Calculated properties

crystal	space group	case	theory	remark	mean atomic volume [Å³/atom]	measured
Np	P4/nmm	+2% biaxial strain in the (001) plane	PBEsol	-	18.0	unstrained Np (Pnma): volume 19.22 Å³/atom (diffraction)
orthorhombic NaAu3ZrTe4	Ima2	-	vdW-DF3-opt2	-	30.4	-
cubic CrFe4Rh	F-43m	biaxially strained by +2.25% in the (001) plane	r2SCAN	doubtful	13.3	-
Lu2AsSb	R-3m	-	SevenNet-l3i5 (machine-learned potential)	-	25.8	-
triclinic C12H24N2Se2	P-1	-	SevenNet-l3i5+D3(BJ) (machine-learned potential)	-	8.7	-
tetragonal C	I4/mmm	-	optB88-vdW	-	7.3	C (Fd-3m): volume 5.67 Å³/atom (303 K, diffraction)
rocksalt TaC	Fm-3m	biaxially strained by -1.2% in the (111) plane	PBEsol	-	10.8	unstrained TaC (Fm-3m): volume 11.04 Å³/atom (diffraction)
monoclinic LuInCl6	C2/c	-	rev-vdW-DF2	-	27.4	-
Pd4Cd3Al	I4/mmm	-	r2SCAN	-	16.3	-
monoclinic K2YAsO4	P2/m	-	r2SCAN	-	15.1	-
monoclinic HfO2	-	-	PBEsol	-	11.3	volume 11.53 Å³/atom (diffraction)
monoclinic C6H6F8O6	C2/c	under 1 GPa	LDA	-	9.0	C6H6F8O6 (C2/c) at ambient pressure: volume 11.06 Å³/atom (293 K, diffraction)
orthorhombic Ni5Al6	Immm	-	r2SCAN	-	12.5	-
Nb3GaN	Cmcm	+0.8% biaxial strain in the (001) plane	r2SCAN	-	14.7	-
cubic Ca3WO6	Fm-3m	under 3 GPa	PET-MAD-S 1.6 (machine-learned potential)	-	13.3	Ca3WO6 (P21/c) at ambient pressure: volume 12.91 Å³/atom (diffraction)
FeSi2	Cmce	-2% biaxial strain in the (010) plane	PBEsol	-	11.8	unstrained FeSi2 (Cmce): volume 12.54 Å³/atom (diffraction)